Calculated properties

Sr₂Pd₂Al (space group Immm); r²SCAN; width of the photon-energy range with indefinite permittivity: 0.00 eV; chroma in the L*a*b* color space: 14; L* value: 82; a* (+ red, − green): -4; b* component in CIE L*a*b* color space: 13; minimum plasma energy over polarizations: 1.89 eV
Be₂GeCN₄ (space group I-4); HSE06; calculated Eg: 4.71 eV
Ba₂MgB₆O₁₂ (space group R-3); HSE06; cell volume per atom: 11.6 Å³ per atom; vs measured: volume = 11.57 Å³/atom (293 K, diffraction)
Pb₄NiS₄ (space group P-43m), start: HSE06; G0W0@HSE06 with spin-orbit coupling; energy margin of the topological classification (G0W0): 0.55 eV; signed inversion gap at the G0W0 level (negative when bands are inverted): 0.55 eV
TiV3C4 (space group R-3m); r²SCAN; formation energy: -0.65 eV per atom
RuRh2Si4 (space group I41/a); r²SCAN; density: 6.97 g/cm^3; signed distance to the hull of all other phases (positive above): 23 meV/atom; cohesive energy per atom: 5.82 eV per atom
Li₄IrN₂ (space group P6₃/mmc); r²SCAN; cell volume per atom: 11.1 Å³ per atom
Mn₃ScO₆ (space group P-1); r2SCAN with the gap of HSE06, with independent particles; 193 nm k value of the film: 1.17; n_film(193 nm): 2.36